First-principles data

We ran PBEsol on Fe2PtNi5 (space group P4/mmm) (uniaxial [001] strain of +1%, laterally clamped) and found that its average nearest-neighbor distance ⟨dNN⟩ is 2.487 Å, its shortest Ni–neighbor distance in the first coordination shell is 2.474 Å and its longest center-to-vertex distance in the Ni coordination polyhedron is 2.579 Å.
We ran LDA on α-quartz GeO2 and found that its calculated band-gap energy is 3.29 eV. In experiments on it, the band gap is 6.6 eV (hexagonal, quartz type).
When ordered Sn0.5Si0.5C (space group P3m1) is calculated with MACE-MPA-0 (machine-learned potential), the B0 is 116 GPa.
When In6AsPO8 (space group P23) is calculated with PBEsol, the atomic volume is 17.6 Å³/atom.
We ran GLLB-SC on HfS2 (space group Fd-3m) (+2% (111) biaxial strain, out-of-plane dimension fixed) and found that its calculated band-gap energy is 1.73 eV. Experiment gives unstrained HfS2 (1T, CdI2-type, P-3m1) a band gap of 1.99 eV (300 K, optical absorption).
When BiF5 (space group I4/m) is calculated with LDA (remark: doubtful: it relaxed to a cell whose proportions differ from the given one's by over 8%), the stiffness matrix element C44 is 9.88 GPa and the Poisson's ratio (Hill) is 0.270.
When SiS2-type BeBr2 is calculated with rev-vdW-DF2, the lowest Γ-point phonon frequency excluding acoustic modes (imaginary reported as negative) is 52.28 cm-1.
When ordered Mg0.25Hg0.5Zn0.25O (space group Pmmm) (P = 3 GPa) is calculated with r²SCAN, the mean density of states in a window of roughly ±0.2 eV centred on EF is 0.121 states/eV per atom.
When ordered Sr0.5Ca0.5F2 (space group P4/mmm) is calculated with PET-MAD-S 1.6 (machine-learned potential), the energy difference ΔE with respect to the R-3m ordered configuration is -0.039 meV/atom.
We ran PBEsol on GeSi5N8 (space group Pm) (-3% biaxial strain in the (001) plane) and found that its atomic volume is 10.4 Å³/atom.
We ran LDA on MgB2Br8 (space group P-3m1) (remark: doubtful: it includes the strain energy of another functional's geometry) and found that its heat of formation is -0.84 eV/atom.
When a two-dimensional (2D) nanosheet of ordered Hf0.5Zr0.5SnS4 is calculated with PBEsol, the average nearest-neighbor distance ⟨dNN⟩ is 2.538 Å, the thickness t measured between outermost atomic centres is 2.933 Å, the unit-cell parameter a is 7.237 Å, the lattice constant b is 12.71 Å and the average distance from the S site to its 3 nearest neighbors is 2.563 Å.
When PdAg2ZnAl4 (space group Amm2) is calculated with PBEsol, the mean density of states in a window of roughly ±0.2 eV centred on EF is 0.238 states/eV per atom.
We ran PBE on Mg3ZnN (space group Pm-3m) and found that its B0 is 71 GPa.
When cubic SrZrO3 (space group Pm-3m) is calculated with revTPSS, the calculated band-gap energy is 3.41 eV.
We ran PBE on Li5TaO5 (space group C2/m) (uniaxially strained by -0.75% along [100]) and found that its E(ε) − E(0) is 0.252 meV/atom and its uniaxial tensile stress (negative in compression) is -1.090 GPa.